* In2Ga2P3Sb (P1), Si substituting for Ga (site 2 of 2), 1 in 8: HSE calculated largest eigenvalue gap in the neighborhood of the Fermi level 0.565 eV, calculated energy gap between occupied and unoccupied states 0.000 eV
* BaIn₄Ge₂ (P4₂/mnm, no. 136), As_Ge defect, 1 in every 8 substituted: r²SCAN (remark: doubtful) substitution energy E_sub -0.41 eV
* VRh₈, (100)-oriented film, t_film ≈ 8 Å, surface ∥ parent {110}_cubic, outermost Rh → Ir: BEEF-vdW work function φ 5.12 eV
* SrMgCdSbBi (Cm, no. 8): PET-OMat-S (machine-learned potential) E_mix (ref. SrMg₂SbBi and SrCd₂SbBi, both P3m1) -4.042 meV atom⁻¹
* tetragonal spinel ZnV₂O₄, Cu_Zn defect, 1 in every 4 substituted: GGA-PBEsol (remark: not the ground state; doubtful: the cell isn't fully relaxed) density of states within about 0.4 eV of the Fermi energy 0.675 states/eV per atom, spin polarisation in the vicinity of the Fermi level 71.82 %, net spin magnetic moment per cell 14.22 Bohr magnetons, largest atomic spin magnetic moment 1.411 Bohr magnetons
* Ba₃Sc₂O₇ (I4/mmm, no. 139), neutral V_Ba defect (9-fold site), 60-atom supercell, referenced to the pure elements: HSE (remark: doubtful: it includes the strain energy of another functional's geometry) defect formation energy 10.05 eV
* Pd₃Au₂In₂Sn(112̄0) (R3m, no. 160), 11.1 Å thick layer: GGA-PBEsol (remark: doubtful: the cells may differ in a second way, such as a distortion that only some of them made, so their differences needn't come from the stated change) density of states within about 0.2 eV of the Fermi energy 0.371 states/eV per atom
* Ba₂ZnO₃ (C2/c, no. 15): DFT-LDA (remark: doubtful: it includes the strain energy of another functional's geometry) E_f -2.58 eV/atom
* DyCuAs₂ (P4/nmm, no. 129): SevenNet-l3i5 (machine-learned potential) volume per atom 18.8 Å³/atom; vs expt.: volume 18.57 Å³/atom (295 K, diffraction)
* HfNb₂V₃N₆ (P3m1, no. 156): vdW-DF-C09 density of states within about 0.4 eV of the Fermi energy 0.379 states/eV per atom
* TlFeBr₃(001) (Pnma, no. 62), 15.1 Å thick layer: DFT-LDA (remark: doubtful: it includes the strain energy of another functional's geometry) specific surface energy 0.23 J/m2
* ZrRuCoGa(110) (F4̄3m, no. 216), 4.3 Å thick layer: r²SCAN specific surface energy 1.96 J/m2